When Sc4SnS2 in #63 is calculated with r²SCAN+rVV10, the heat of formation is -1.52 eV atom⁻¹.

When KVSi2O6 in #15 is calculated with r²SCAN+U, the site magnetic moment (max.) is 1.57 μ_B, the spontaneous magnetization is 0.20 T and the energy advantage of parallel spin alignment over the best alternative arrangement is 1 meV per magnetic atom.

We ran r²SCAN on HfNbNi6 in #187 and found that its magnetization M is 0.00 μ_B/atom.

We ran r²SCAN on Mn4N3 in P4/mmm and found that its site magnetic moment (max.) is 3.39 μ_B, its spontaneous magnetization is 0.09 T, its magnitude of the spin polarization at the Fermi level is 25 % and its energy advantage of parallel spin alignment over the best alternative arrangement is -213 meV per magnetic atom.

We ran HSE on Ca2MgTeO6 in #12 and found that its calculated band gap E_g is 5.02 eV.

We ran r²SCAN+rVV10 on the (0001) surface of La4N3 in #166 and found that its work function Φ is 3.80 eV.

We ran r²SCAN on the (110) surface of NiPt5 in Cmmm and found that its specific surface energy is 2.09 J/m^2.

We ran r²SCAN on U3Co4Ge7 in #139 and found that its magnetization M is 0.11 μ_B/atom.

When Nb3NiSi3 in #12 is calculated with r²SCAN, the density is 6.89 g/cc, the decomposition energy ΔE_d (compound minus competing phases) is 42 meV per atom, the cohesive energy per atom is 6.11 eV atom⁻¹ and the total DOS at the Fermi energy is 0.49 per eV per atom.

We ran r²SCAN+rVV10 on As2Se2S in #62 and found that its calculated band gap E_g is 0.67 eV. In the lab, As2Se2S (amorphous) shows an optical gap of 1.62 eV (298 K, glass; edge at 15% transmission, 0.178 cm thick (absorption about 8 cm-1), optical transmission).

When the (310) surface of TiGeO4 in #65 is calculated with r²SCAN+rVV10, the specific surface energy is 1.38 J/m^2.

We ran r²SCAN+rVV10 on NaInSe2 in R-3m and found that its average volume per atom is 23.7 Å^3/atom. When it is measured, the volume is 23.79 Å³/atom (diffraction).

We ran r²SCAN on the (11-2) surface of Fe2Al13 in #2 and found that its specific surface energy is 0.96 J/m^2.

We ran r²SCAN on the (100) surface of In(TeO3)F in #11 and found that its specific surface energy is 0.44 J/m^2.

We ran r²SCAN on Sr7Pa4TiF44 in #1 (remark: the magnetic order is undecided) and found that its magnetization M is 0.04 μ_B/atom.

When CaSiTeO6 in #149 is calculated with an estimate of Ce³⁺'s light (r²SCAN+U ΔSCF and a learned potential's force constants), the Ce(III) luminescence Stokes shift (est.) is 0.40 eV and the estimated spectral width of each of the two luminescence bands of trivalent cerium at room temperature is 288 meV.

When Th7Te12 in #174 is calculated with r²SCAN+rVV10 (remark: the magnetic order is undecided), the site magnetic moment (max.) is 0.06 μ_B, the spontaneous magnetization is 0.00 T, the magnitude of the spin polarization at the Fermi level is 18 % and the energy advantage of parallel spin alignment over the best alternative arrangement is 9 meV per magnetic atom.

We ran r²SCAN on Ti2PbC in #194 and found that its B_0 is 129 GPa.

We ran r²SCAN on the (0001) surface of SrAl2Sb2O7 in R32 (remark: may be polar) and found that its specific surface energy is 1.91 J/m^2.

When GeSiO4 in I-4 is calculated with r²SCAN, the density is 2.97 g/cc and the decomposition energy ΔE_d (compound minus competing phases) is 52 meV per atom.

We ran HSE on KAuI3 in P21/c and found that its calculated band gap E_g is 0.85 eV.

When Li on Cd's site in Cd7ZnTe8 in F-43m is calculated with the study of a defect (r²SCAN+rVV10, against HSE06's band edges), the defect formation enthalpy at mid-gap E_F under the growth conditions most favourable to the defect is 0.15 eV and the formation energy of the defect on its preferred site (Fermi level at midgap, most favourable chemical potentials) is 0.15 eV.

When a dilute Mo solute in tetragonal WSi2 is calculated with r²SCAN, the dissolution energy of molybdenum is -1.42 eV, the Mo solution enthalpy at saturation is 0.00 eV and the relaxation volume of the Mo solute is 0.0 Å^3.

When V5GaC2 in #71 is calculated with r²SCAN, the heat of formation is -0.48 eV atom⁻¹.

We ran r²SCAN on wurtz-stannite Cu2MgSiS4 (remark: no self-trapped carrier was found) and found that its self-trapping energy E_ST of a hole is 0.00 eV.

When the (01-12) surface of Ti8N5 in #166 is calculated with r²SCAN, the specific surface energy is 1.83 J/m^2.

We ran r²SCAN+rVV10 on Ba3LaS4 in P2/c and found that its G-modulus is 31 GPa and its modulus of elasticity is 77 GPa.

We ran HSE on ScAlN2 in Pna21 and found that its calculated band gap E_g is 4.32 eV.

We ran r²SCAN on C in an interstitial position in MnP-type NiSi and found that its binding energy E_b of one inserted C atom is -3.13 eV, its relaxation volume of one C interstitial is 10.2 Å^3 and its difference in total cell magnetic moment (with minus without one interstitial C atom) is 0.00 μ_B.

When Y5Ga3 in #193 is calculated with r²SCAN, the equilibrium crystal shape (ECS) elongation is 1, the ECS flatness is 1.136, the Wulff area ratio A_{hkl}/A_total for the dominant form is 29 %, the Wulff-averaged surface energy is 1.13 J/m^2, the energy of formation of a 5 nm nanocrystal is -0.352 eV atom⁻¹ and the Wulff shape sphericity Ψ is 0.97.

We ran r²SCAN on the (103) surface of ordered Cd0.5Zn0.5Se in #122 and found that its specific surface energy is 0.56 J/m^2.

We ran r²SCAN on CaCu9Sn4 in #140 and found that its density is 7.95 g/cc, its decomposition energy ΔE_d (compound minus competing phases) is 0 meV per atom, its cohesive energy per atom is 3.69 eV atom⁻¹ and its total DOS at the Fermi energy is 0.19 per eV per atom.